{"formula": "hexagonal LaZrNi₄Ga₂", "sg": "No. 187", "xc": "HSE06 hybrid DFT", "computed E_gap [eV]": 0.00}
{"formula": "C2HgN2S2", "sg": "P21/c", "xc": "r²SCAN+D3(BJ)", "heat of formation [eV/atom]": 0.23, "expt.": "C2HgN2S2 (thiocyanate, C2/m): formation enthalpy = 48 kcal/mol (single crystal)"}
{"formula": "cubic Rb₂MgHgF₆", "sg": "No. 225", "xc": "DSH", "computed E_gap [eV]": 8.31}
{"formula": "Ga2TeSe", "sg": "P4mm", "xc": "MACE-MPA-0 (machine-learned potential)", "cell volume per atom [Å^3/atom]": 24.8}
{"formula": "cubic TiAu₂Zn", "sg": "No. 225", "xc": "PET-OMAD-S (machine-learned potential)", "cell volume per atom [Å^3/atom]": 15.8}
{"formula": "Zr2AlC", "sg": "P63/mmc", "case": "on the lattice of Nb2AlC", "xc": "WC", "N(E) within ~0.2 eV of E_F [states/eV per atom]": 0.624}
{"formula": "rhombohedral Al4C3", "sg": "R-3m", "case": "+3.6% shear strain between [0001] and [11-20]", "xc": "rVV10", "energy difference ΔE with respect to the unstrained lattice [meV per atom]": 4.981, "shearing stress (τ) [GPa]": 3.768}
{"formula": "rhombohedral Rb₂ZrCl₆", "sg": "No. 148", "case": "+2.4% isotropic strain within the (11-20) plane", "xc": "HSEsol", "computed minimum direct band gap [eV]": 4.774}
{"formula": "MgLaAg2Zn2", "sg": "P-3m1", "xc": "SevenNet-0 (machine-learned potential)", "remark": "without LO-TO splitting", "highest Γ-point phonon frequency [cm-1]": 167}
{"formula": "Si3C", "sg": "Pmn21", "case": "-0.5% biaxial strain in the (100) plane", "xc": "r2SCAN meta-GGA", "cell volume per atom [Å^3/atom]": 14.6}
{"formula": "cubic Sc₆Ga₂N", "sg": "No. 225", "case": "+0.5% isotropic strain within the (001) plane", "xc": "r2SCAN meta-GGA", "cell volume per atom [Å^3/atom]": 18.9}
{"formula": "Ga2Al2AsBi3", "sg": "P3m1", "case": "on the lattice of Ga2Al2AsSb3", "xc": "r2SCAN meta-GGA", "N(E) within ~0.2 eV of E_F [states/eV per atom]": 0.052}
{"formula": "monoclinic MgHg₃S₂Te₂", "sg": "No. 6", "case": "+1.6% biaxial strain parallel to (001), zero out-of-plane strain", "xc": "DFT (PBEsol)", "lowest optical-branch frequency at the BZ center (negative for an imaginary mode) [cm-1]": 18.54}
{"formula": "orthorhombic K₃AuO₂", "sg": "No. 72", "xc": "r²SCAN+D3(BJ)", "remark": "without LO-TO splitting", "highest Γ-point phonon frequency [cm-1]": 504}
{"formula": "trigonal Mg₂Y₃In", "sg": "No. 164", "xc": "HSE06 hybrid DFT", "N(E) within ~0.4 eV of E_F [states/eV per atom]": 0.626}
{"formula": "trigonal CdBe₅S₅Se", "sg": "No. 156", "xc": "r2SCAN meta-GGA", "harmonic mean of the directional hole effective masses [m₀]": 0.691}
{"formula": "trigonal MgCdZn₄S₆", "sg": "No. 156", "xc": "DFT (PBEsol)", "Debye temperature from elastic constants [K]": 313.4}
{"formula": "Hf2TiSSe5", "sg": "P3m1", "xc": "r²SCAN+rVV10", "computed E_gap [eV]": 0.16}
{"formula": "orthorhombic AgCu₂PS₄", "sg": "No. 31", "case": "+1.6% isotropic strain within the (001) plane", "xc": "r2SCAN meta-GGA", "lowest optical-branch frequency at the BZ center (negative for an imaginary mode) [cm-1]": 35.86, "average high-frequency dielectric constant": 7.774, "orientationally averaged refractive index in the long-wavelength limit": 2.788}
{"formula": "trigonal Y₃PSe₂", "sg": "No. 164", "case": "at the lattice parameters of Y₃PS₂", "xc": "r2SCAN meta-GGA", "room-temperature resistivity [uOhm cm]": 17.6}
{"formula": "hexagonal Hf₃TiC₂N₂", "sg": "No. 187", "xc": "HSE06 hybrid DFT", "cell volume per atom [Å^3/atom]": 11.5}
{"formula": "orthorhombic GaAl₂P₃", "sg": "No. 21", "xc": "r2SCAN meta-GGA", "Hill-averaged shear modulus G_H [GPa]": 53.85, "E_VRH [GPa]": 134.7, "ν_H": 0.251, "H_V (empirical estimate) [GPa]": 8.131, "speed of sound (longitudinal, polycrystalline) [km/s]": 7.424}
{"formula": "monoclinic TaNi", "sg": "No. 11", "xc": "PET-OMat-S (machine-learned potential)", "remark": "without LO-TO splitting", "highest Γ-point phonon frequency [cm-1]": 228}
{"formula": "cubic NbO", "sg": "No. 221", "case": "uniaxial strain ε = -0.5% along [111]", "xc": "MS2", "cell volume per atom [Å^3/atom]": 12.4, "expt.": "unstrained NbO (Pm-3m): volume = 12.44 Å³/atom (diffraction)"}
{"formula": "monoclinic In₆SbAs₅", "sg": "No. 8", "xc": "WC", "N(E) within ~0.4 eV of E_F [states/eV per atom]": 0.086}
{"formula": "orthorhombic Lu₂O₃", "sg": "No. 62", "case": "at the lattice parameters of Y₂O₃", "xc": "B3LYP+SOC", "computed minimum direct band gap [eV]": 5.012, "expt.": "unstrained Lu2O3 (cubic, Ia-3): band gap = 5.8 eV"}
{"formula": "monoclinic ordered TiS₀.₅Se₁.₅", "sg": "No. 6", "xc": "rVV10", "heat of formation [eV/atom]": -1.17}
{"formula": "rhombohedral MgHgZn₂S₄", "sg": "No. 160", "xc": "DFT (PBEsol)", "Debye temperature from elastic constants [K]": 264.8}
{"formula": "orthorhombic AlBP₂", "sg": "No. 31", "case": "+2.4% strain along [001], no Poisson relaxation", "xc": "M11", "computed E_gap [eV]": 5.53}
{"formula": "IrGe2", "sg": "Pnnm", "xc": "DFT-LDA", "cell volume per atom [Å^3/atom]": 16.6}
{"formula": "tetragonal ordered GaAs₀.₇₅Sb₀.₂₅", "sg": "No. 115", "xc": "r²SCAN0", "computed minimum direct band gap [eV]": 1.881, "expt.": "GaAs0.75Sb0.25 (alloy, F-43m): band gap = 1.08 eV (film, 300 K, photoemission)"}
{"formula": "h-BN", "sg": "P63/mmc", "xc": "MN15", "computed minimum direct band gap [eV]": 7.557, "expt.": "BN (hexagonal (layered), P63/mmc): smallest direct gap = 6.42 eV (film, 300 K, photocurrent excitation spectroscopy)"}